Computed values

crystal & space group & case & method & remark & result & experimental value \\
\hline
Cr2Co3 & I4/mmm & - & MS-PBEl & doubtful & spin polarization near the Fermi level 8.09 %; maximum local spin moment 1.422 μB & - \\
Ag2C2N2TeSe & P3m1 & - & MACE-MPA-0 (machine-learned potential) & - & second-order elastic constant C$_{44}$ 4.72 GPa; Poisson's ratio from the Hill-averaged bulk and shear moduli 0.397; polycrystalline longitudinal elastic wave velocity v$_l$ 2.991 km s⁻¹; polycrystalline transverse sound velocity 1.237 km s⁻¹; θ$_D$ from the mean sound velocity 137.7 K & - \\
Sc$_3$RhGaAl$_2$SnGe & Ima2 & - & MS-PBEl & - & calculated band gap 0.0 eV & - \\
AgZn$_2$GaS$_4$ & Aem2 & - & DFT (PBEsol) & - & formation energy from the elements -0.6 eV per atom & - \\
Pt$_3$Cu$_4$ & R3m & biaxially strained by +1% in the (0001) plane & DFT (r2SCAN) & - & DOS near E$_F$ (about ±0.2 eV) 0.474 states/eV per atom; strain energy per atom 3.056 meV per atom; mean in-plane normal stress in the tension-positive convention 3.498 GPa & - \\
Cu3Sb & Pm-3m & - & PET-OMat-S (machine-learned potential) & - & cell volume per atom 15 Å³/atom & - \\
ZnRhCo2C & P4/mmm & - & SevenNet-0 (machine-learned potential) & - & second-order elastic constant C$_{44}$ 40.99 GPa; Poisson's ratio from the Hill-averaged bulk and shear moduli 0.350; polycrystalline longitudinal elastic wave velocity v$_l$ 5.780 km s⁻¹; polycrystalline transverse sound velocity 2.776 km s⁻¹; θ$_D$ from the mean sound velocity 414.7 K & - \\
SnPbSeTe & I-4m2 & - & WC & - & calculated band gap 0.0 eV & - \\
Fe$_3$Pt$_{12}$Al & P4/mmm & - & OFR2 & not the ground state & net magnetic moment μ 0.8 μB/atom & - \\
MgSn$_3$C$_4$N$_8$ & R-3m & - & hybrid DFT (HSE06) & - & second-order elastic constant C$_{13}$ 56.13 GPa; second-order elastic constant C$_{33}$ 185.4 GPa; second-order elastic constant C$_{44}$ 20.24 GPa; Poisson's ratio from the Hill-averaged bulk and shear moduli 0.336; polycrystalline longitudinal elastic wave velocity v$_l$ 5.247 km s⁻¹; polycrystalline transverse sound velocity 2.607 km s⁻¹ & - \\
Co$_4$PtPdNi$_2$ & Cmmm & under an applied pressure of 10 GPa & EAM (force field) & - & bulk elastic modulus 228 GPa & - \\
Bi$_2$Te$_3$ & P-3m1 & biaxially strained by +2% in the (0001) plane & HSE06+D3 & - & m$_e$* 0.13 m0 & unstrained Bi2Te3 (tetradymite, R-3m): electron mass 0.58 m_e (density-of-states) \\
S & P-1 & under an applied pressure of 1 GPa & r²SCAN+D3(BJ) & - & calculated band gap 2.4 eV & S (native sulfur, Fddd) at ambient pressure: band gap 2.6 eV (approximate) \\
BaSrCo$_4$O$_8$ & P-3 & [0001] axis strained uniaxially by +3% & BLYP & - & maximum local spin moment 2.131 μB & - \\
TaCoPtAl$_5$ & Pmm2 & using the TaCoNiAl$_5$ cell parameters & DFT (r2SCAN) & - & average nearest-neighbor distance ⟨d$_{NN}$⟩ 2.565 angstrom; mean distance between the platinum site and the 12 closest atoms 2.703 angstrom & - \\
C4H6N4O4 & R-3 & at 6 GPa & SCAN+rVV10 & - & cell volume per atom 7 Å³/atom & C4H6N4O4 (R-3) at ambient pressure: volume 9.41 Å³/atom (293 K, diffraction) \\
Ca3Ga2O6 & R-3c & - & SevenNet-0+D3(BJ) (machine-learned potential) & - & bulk elastic modulus 68 GPa & - \\
NaCaLuF$_6$ & P3 & - & WC & - & m$_e$* 0.52 m0 & - \\
scheelite SrWO$_4$ & I4$_1$/a & [110] axis strained uniaxially by +3% & AK13 & - & m$_e$* 4.18 m0 & - \\
C$_{10}$H$_{10}$Cl$_2$ZnN$_6$O$_2$ & P-1 & using the C$_{10}$H$_{10}$Cl$_2$HgN$_6$O$_2$ cell parameters & HSE06+D3 & - & calculated band gap 3.7 eV & - \\
Hf$_3$W & Immm & - & rev-vdW-DF2 & - & DOS near E$_F$ (about ±0.2 eV) 0.968 states/eV per atom; mean Fermi speed 3.632 10⁵ m/s & - \\
Al2TeO6 & P-31m & -3% biaxial strain in the (11-20) plane & DFT (PBEsol) & - & cell volume per atom 9 Å³/atom & - \\
Cu2Te & Cmcm & +1% biaxial strain in the (010) plane & r²SCAN+D3(BJ) & - & unit cell dimension a 4.113 angstrom; b-axis length 14.04 angstrom; c 4.001 angstrom; mass per unit volume 7.324 g cm⁻³; average nearest-neighbor distance ⟨d$_{NN}$⟩ 2.503 angstrom; shortest Te–X distance (X in the first shell) 2.543 angstrom & unstrained Cu2Te (hexagonal, P6/mmm): density 7.34 g/cm³ \\
CoPt4Ge3 & I4/mmm & on the lattice of CoPt4Cu3 & BLYP & - & DOS near E$_F$ (about ±0.4 eV) 0.730 states/eV per atom; maximum local spin moment 0.977 μB & - \\
GdH$_3$ & P6$_3$/mmc & biaxially strained by -2% in the (0001) plane & DFT (r2SCAN) & - & net magnetic moment μ 1.7 μB/atom & - \\
Co$_3$Al$_2$B$_2$ & Cmmm & - & DFT (r2SCAN) & - & calculated band gap 0.0 eV & - \\
U$_2$N$_2$Te & I4/mmm & [100]–[001] shear strain: +3.6% & DFT (PBEsol) & - & DOS near E$_F$ (about ±0.2 eV) 1.451 states/eV per atom; spin polarization near the Fermi level 97.91 %; maximum local spin moment 1.458 μB; strain energy per atom 2.820 meV per atom; stress in shear 1.375 GPa & - \\
cubic Laves phase ZrCo$_2$ & - & biaxially strained by +0.5% in the (001) plane & r²SCAN-L & - & DOS near E$_F$ (about ±0.2 eV) 1.292 states/eV per atom; strain energy per atom 0.495 meV per atom; mean in-plane normal stress in the tension-positive convention 1.472 GPa & - \\
Li$_5$PTe & P4/mmm & - & vdW-DF3-opt2 & - & calculated band gap 1.1 eV & - \\
Cd$_2$SnO$_4$ & C2/m & - & OFR2 & doubtful & directionally averaged hole effective mass (harmonic mean) 1.513 m0 & - \\
CuGe$_2$As$_3$ & Imm2 & - & mBEEF & doubtful: it includes the strain energy of another functional's geometry & formation energy from the elements -0.1 eV per atom & - \\
Zn3STe2 & P1 & - & DFT (PBEsol) & - & formation energy from the elements -0.4 eV per atom & - \\